rhombohedral copper aluminium ditelluride (CuAlTe2) (R3m, #160), uniaxial [1-100] strain of +3% by HSE06 hybrid DFT -> lowest optical phonon at the zone centre (negative if imaginary) 41.71 cm⁻¹
monoclinic Ga2In2TeSeS2 (Cm, #8) by revPBE0+SOC (remark: doubtful: it includes the strain energy of another functional's geometry) -> energy of mixing from Ga4TeSeS2 and In4TeSeS2 in the Cm structure 10.54 meV/atom
Mg2PtAuSb2 (P-4m2) by TPSS -> density of states within about 0.4 eV of the Fermi level 0.229 states/eV per atom
monoclinic Al2SSe2 (Cc, #9) by DFT (PBEsol) -> volume 23.6 Å³ per atom
MgZn2O3 (P3m1), at 5 GPa by r2SCAN meta-GGA -> change in volume -3.195 %
HfAuIn (F-43m) by WC -> volume 21.8 Å³ per atom
cubic Sn2Cu (Fm-3m, #225) by r2SCAN meta-GGA -> density 7.522 g/cm³, mean distance to the nearest neighbour 2.784 Å, lattice constant a 6.429 Å, mean distance from the Cu site to its 8 nearest neighbours 2.784 Å
orthorhombic Ag3Pd5 (Cmmm, #65), uniaxial [010] strain of -0.8% by r2SCAN meta-GGA -> lattice constant a 7.914 Å, lattice constant b 8.023 Å, lattice constant c 3.957 Å, density 11.31 g/cm³, mean distance to the nearest neighbour 2.796 Å, shortest distance from Ag to its first shell of neighbours 2.794 Å
trigonal In3Sc2AlN6 (P3m1, #156) by DFT (PBEsol) -> shear modulus (Hill average) 115.0 GPa, Young's modulus (Hill average) 289.7 GPa, elastic constant C11 376.9 GPa, elastic constant C12 128.7 GPa, elastic constant C13 100.7 GPa
SbGa3P4 (P3m1) by revTPSS -> density of states within about 0.2 eV of the Fermi level 0.308 states/eV per atom
monoclinic Al4Se3S3 (Cm, #8), uniaxial [001] strain of +1%, laterally clamped by PBEsol+D3(BJ) -> calculated smallest direct gap 1.630 eV
orthorhombic Hg3CdS3Te (Pmn21, #31) by AM05 (remark: doubtful: it includes the strain energy of another functional's geometry) -> energy of formation -0.24 eV per atom
NaRb2TlF6 (R-3) by DFT (PBEsol) (remark: without LO-TO splitting) -> top optical phonon 463 cm⁻¹
triclinic AlInNa2SeS3 (P1, #1) by r2SCAN meta-GGA -> mean electron mass 0.32 electron masses
rhombohedral HfPbSc2O6 (R3, #146), at the lattice parameters of Sc2PbTiO6 by r2SCAN meta-GGA -> mean distance to the nearest neighbour 2.071 Å, mean distance from the Hf site to its 6 nearest neighbours 2.088 Å
Lu2S2BrI (Pmm2) by rVV10 -> hole mass (harmonic mean over directions) 0.494 m_e, shear modulus (Hill average) 18.26 GPa, Young's modulus (Hill average) 44.57 GPa, Poisson's ratio (Hill average) 0.221
rhombohedral Al3FeZrY (R3m, #160) by r2SCAN meta-GGA -> density 4.816 g/cm³, mean distance to the nearest neighbour 2.799 Å, lattice constant a 5.413 Å, lattice constant c 12.92 Å, mean distance from the Y site to its 16 nearest neighbours 3.183 Å
orthorhombic Pt3PdLu4P4 (Fmm2, #42) by DFT (PBEsol) -> bulk modulus 139 GPa
tetragonal CaRbH2F (P4/mmm, #123), uniaxial [100] strain of +1.6% by DFT-LDA -> volume 16.7 Å³ per atom
Ca2Au3 (P-3m1) by WC -> energy of formation -0.54 eV per atom
orthorhombic Ti2HfO (Cmmm, #65) by RPA@r²SCAN -> energy of formation -1.49 eV per atom
Rb2CaCd2O4 (C2/m) by r2SCAN meta-GGA -> energy of formation -1.67 eV per atom
tetragonal InAlAg4Sc6 (I4/mmm, #139) by PET-OMat-S (machine-learned potential) -> energy of formation -0.34 eV per atom
rhombohedral rhenium diboride (ReB2) (R-3m, #166), +1.6% biaxial strain in (10-10), no Poisson relaxation by r2SCAN meta-GGA -> density of states within about 0.2 eV of the Fermi level 0.283 states/eV per atom, energy relative to the unstrained cell 11.54 meV/atom, mean in-plane stress, positive in tension 12.41 GPa
tetragonal Mo3W5 (P-4m2, #115) by DFT (PBEsol) -> shear modulus (Hill average) 129.8 GPa, Young's modulus (Hill average) 340.5 GPa, elastic constant C11 585.7 GPa, elastic constant C12 157.5 GPa, elastic constant C13 161.8 GPa, elastic constant C33 578.7 GPa
orthorhombic Mg2CdSe3 (Immm, #71) by r2SCAN meta-GGA -> density 5.141 g/cm³, mean distance to the nearest neighbour 2.747 Å, lattice constant a 3.927 Å, lattice constant b 5.550 Å, lattice constant c 11.79 Å, mean distance from the Cd site to its 6 nearest neighbours 2.811 Å
tetragonal CrNbC2 (P4/mmm, #123) by mBEEF -> density of states within about 0.4 eV of the Fermi level 0.265 states/eV per atom, spin polarisation near the Fermi level 25.92 %, largest spin moment on one atom 2.597 μB, energy of mixing from NbC and CrC in the Fm-3m structure 3.528 meV/atom
ZnNi2AuN (P4/mmm), on the lattice of MgNi2AuN by DFT-LDA -> density of states within about 0.2 eV of the Fermi level 0.679 states/eV per atom, largest spin moment on one atom 0.000 μB
c-boron monophosphide by optB88-vdW (remark: without LO-TO splitting) -> top optical phonon 806 cm⁻¹ [experiment: highest zone-centre phonon = 794 cm⁻¹ (zinc blende, 300 K, Raman scattering)]
monoclinic CsSbO2 (C2/c, #15) by B3PW91 -> volume 25.2 Å³ per atom
tetragonal Cs4FrHBr4 (I4/m, #87), uniaxial [100] strain of +3% by PET-MAD-S 1.6 (machine-learned potential) -> lowest optical phonon at the zone centre (negative if imaginary) -29.30 cm⁻¹
trigonal HgCd2Zn3Te6 (P3m1, #156) by DFT-LDA (remark: doubtful: it includes the strain energy of another functional's geometry) -> energy of formation -0.30 eV per atom